Simulation summary

CsCl-type LiAg was studied in DFT-LDA, where its density of electronic states g(E) within roughly 0.2 eV on either side of the Fermi level equals 0.301 states/eV per atom, its Hill shear modulus equals 16.65 GPa, its Hill Young's modulus EH equals 45.64 GPa, its elastic stiffness constant C11 equals 64.05 GPa, its elastic stiffness constant C12 equals 56.48 GPa and its elastic stiffness constant C44 equals 39.20 GPa. Within LDA (VWN), WMo₂ [No. 164] (+3% axial strain along [0001] at fixed cross-section) is found to have a density of electronic states g(E) within roughly 0.2 eV on either side of the Fermi level of 0.582 states/eV per atom and a Fermi-surface average of vF of 7.324 10⁵ m/s. Ag₂Cu₃NiSn₂ [No. 160] (P = 1.5 GPa) was studied in DFT (r2SCAN), where its density of electronic states g(E) within roughly 0.2 eV on either side of the Fermi level equals 0.308 states/eV per atom. La₂O₂Se [No. 164] (ε_biax = +1% in the (101̄0) plane, all other strains zero) was studied in DFT (PBEsol), where its low-frequency dielectric constant equals 17.1. Within PET-MAD-S 1.6+D3(BJ) (machine-learned potential), Li₂SiO₃ [No. 36] ((001) biaxial strain, ε = -2.4%) is found to have a cell volume per atom of 9.2 Å3/atom. When unstrained Li2SiO3 (Cmc21) is measured, the volume is 9.84 Å³/atom (diffraction). Within DFT (r2SCAN), NaBiZr₂O₆ [No. 146] ((101̄0) biaxial strain, ε = -1%) is found to have a calculated smallest direct gap of 3.636 eV. Within MS2, cubic Mn₃Ga [No. 225] (FM) is found to have a density of electronic states g(E) within roughly 0.4 eV on either side of the Fermi level of 0.489 states/eV per atom, a spin polarization near EF of -86.36 % and a highest spin magnetic moment among all atomic sites of 1.702 μ_B. Experimentally, Mn3Ga (D0_22, I4/mmm) has an ordered moment of 3.29 μB (for Mn, 2b site, total magnitude, tilted 21 deg from c-axis, neutron diffraction). Within DFT (PBE), La₂Ag₄ZnAl [No. 166] is found to have a density of electronic states g(E) within roughly 0.2 eV on either side of the Fermi level of 0.556 states/eV per atom. Within PET-MAD-S 1.6 (machine-learned potential), SrCd₂As₂ [No. 164] (uniaxially strained by +2% along [11̄00]) is found to have an elastic strain energy of 2.546 meV/atom and a longitudinal stress in uniaxial tension (+) or compression (−) of 1.579 GPa. Within DFT (r2SCAN), an isolated sheet of MnBr₂ (ε_biax = +0.5% in plane) is found to have a net magnetic moment μ of 1.67 Bohr magnetons per atom. Within PET-OMAD-S+D3(BJ) (machine-learned potential), InGaY₂N₄ [No. 111] is found to have a Hill shear modulus of 39.05 GPa, a Hill Young's modulus EH of 106.8 GPa, an elastic stiffness constant C11 of 179.6 GPa, an elastic stiffness constant C12 of 127.4 GPa, an elastic stiffness constant C13 of 106.8 GPa and an elastic stiffness constant C33 of 168.0 GPa. Within PBE+D3(BJ), WMoS2Se2 [P-6m2] (+1.5% biaxial strain in the (0001) plane) is found to have a lowest zone-center optical phonon frequency (negative if imaginary) of 30.56 cm-1.